DFT results

Within CHGNet 0.3.0 (machine-learned potential), MgV2O6 (magnesium metavanadate) in No. 12 is found to have a volume of 13.9 Å³/atom. In the lab, it shows a volume of 11.28 Å³/atom (diffraction).
Within rev-vdW-DF2, NbSnS4 in No. 10 is found to have a volume of 22.0 Å³/atom.
Within r2SCAN, Ni2TlS2 in No. 139 is found to have a volume of 18.2 Å³/atom. In the lab, Ni2TlS2 (I4/mmm) shows a volume of 18.36 Å³/atom (diffraction).
InGaAlBN4 in No. 6 was studied in PBE, where its volume equals 10.8 Å³/atom.